When rhombohedral Hf4 In1 S8 (R-3m, rhombohedral) is calculated with r²SCAN+rVV10, the shear modulus is 23.1 GPa, the Young's modulus is 53.6 GPa, the Poisson ratio is 0.16, the density is 5.46 g/cm³, the hydrostatic bulk modulus is 17.4 GPa and the universal anisotropy index is 5.2.

We ran r2SCAN on MgZr3N4 (I4/mmm) and found that its shear modulus is 173 GPa, its Young's modulus is 419 GPa, its Poisson ratio is 0.21, its density is 6.30 g/cm³, its hydrostatic bulk modulus is 240 GPa and its universal anisotropy index is 0.04.

When tetragonal Cu4 Ga3 La2 Si1 (P-4m2, tetragonal) is calculated with r2SCAN, the shear modulus is 43.6 GPa, the Young's modulus is 114 GPa, the Poisson ratio is 0.30, the density is 7.09 g/cm³, the hydrostatic bulk modulus is 96.6 GPa and the universal anisotropy index is 0.47.

When cubic Cl6 Cr1 Cs2 Na1 (Fm-3m, cubic) is calculated with r²SCAN+U+rVV10, the shear modulus is 16.7 GPa, the Young's modulus is 41.7 GPa, the Poisson ratio is 0.25, the density is 3.45 g/cm³, the hydrostatic bulk modulus is 27.4 GPa and the universal anisotropy index is 0.06.

When orthorhombic Al1 Ni1 S2 (I2$_1$2$_1$2$_1$, orthorhombic) is calculated with r2SCAN, the shear modulus is 36.1 GPa, the Young's modulus is 95.6 GPa, the Poisson ratio is 0.33, the density is 3.50 g/cm³, the hydrostatic bulk modulus is 91.0 GPa and the universal anisotropy index is 0.63.

When hexagonal As1 Au2 P1 Sr2 (P-6m2, hexagonal) is calculated with r2SCAN, the shear modulus is 38.7 GPa, the Young's modulus is 97.2 GPa, the Poisson ratio is 0.26, the density is 7.79 g/cm³, the hydrostatic bulk modulus is 62.8 GPa and the universal anisotropy index is 0.40.

When orthorhombic Al2 Au3 La1 (Cmcm, orthorhombic) is calculated with r2SCAN, the shear modulus is 31.8 GPa, the Young's modulus is 85.8 GPa, the Poisson ratio is 0.35, the density is 10.6 g/cm³, the hydrostatic bulk modulus is 95.5 GPa and the universal anisotropy index is 0.76.

When Rh2O3(II)-type Fe$_2$O$_3$ (Pbcn, orthorhombic) is calculated with r²SCAN+U, the shear modulus is 95.8 GPa, the Young's modulus is 250 GPa, the Poisson ratio is 0.31, the density is 5.38 g/cm³, the hydrostatic bulk modulus is 215 GPa and the universal anisotropy index is 0.08. Measurements on Fe2O3 (R-3c) find a Young's modulus of 228 GPa (298 K) and a bulk modulus of 231 GPa (powder, X-ray diffraction under hydrostatic compression below 30 kbar). Measurements on Fe2O3 (hematite, R-3c) find a Poisson's ratio of 0.308 (polycrystal, 298 K, ultrasonic interferometry) and a density of 5.26 g/cm³ (from specific gravity). Measurements on Fe2O3 (trigonal, R-3c) find a shear modulus of 93 GPa (polycrystal, 293 K).

When LaRh5As2 (Immm) is calculated with r2SCAN, the shear modulus is 74.2 GPa, the Young's modulus is 195 GPa, the Poisson ratio is 0.32, the density is 9.97 g/cm³, the hydrostatic bulk modulus is 175 GPa and the universal anisotropy index is 0.48.

We ran r2SCAN on orthorhombic LaYO$_3$ (Pnma, orthorhombic) and found that its shear modulus is 65.1 GPa, its Young's modulus is 170 GPa, its Poisson ratio is 0.30, its density is 6.00 g/cm³, its hydrostatic bulk modulus is 143 GPa and its universal anisotropy index is 0.11.

We ran r2SCAN on tetragonal Al1 Au1 In1 (P4/nmm, tetragonal) and found that its shear modulus is 34.2 GPa, its Young's modulus is 91.7 GPa, its Poisson ratio is 0.34, its density is 9.10 g/cm³, its hydrostatic bulk modulus is 94.8 GPa and its universal anisotropy index is 0.28.

When cubic Ir1 Mg1 Ru1 V1 (F-43m, cubic) is calculated with r2SCAN, the shear modulus is 119 GPa, the Young's modulus is 304 GPa, the Poisson ratio is 0.28, the density is 11.1 g/cm³, the hydrostatic bulk modulus is 226 GPa and the universal anisotropy index is 0.02.

We ran r2SCAN on CaLaMg (P4/nmm) and found that its shear modulus is 17.0 GPa, its Young's modulus is 41.5 GPa, its Poisson ratio is 0.22, its density is 3.27 g/cm³, its hydrostatic bulk modulus is 24.8 GPa and its universal anisotropy index is 1.6.

When orthorhombic Au4 Ga1 Sn5 (Immm, orthorhombic) is calculated with r2SCAN, the shear modulus is 13.9 GPa, the Young's modulus is 39.1 GPa, the Poisson ratio is 0.40, the density is 9.74 g/cm³, the hydrostatic bulk modulus is 66.5 GPa and the universal anisotropy index is 0.88.

When cubic Ag1 Pd2 Sb1 (Fm-3m, cubic) is calculated with r2SCAN, the shear modulus is 24.7 GPa, the Young's modulus is 69.6 GPa, the Poisson ratio is 0.41, the density is 10.7 g/cm³, the hydrostatic bulk modulus is 129 GPa and the universal anisotropy index is 4.2.

When TlCrS2 (R3m) is calculated with r2SCAN, the shear modulus is 32.0 GPa, the Young's modulus is 82.4 GPa, the Poisson ratio is 0.29, the density is 6.42 g/cm³, the hydrostatic bulk modulus is 64.0 GPa and the universal anisotropy index is 0.31.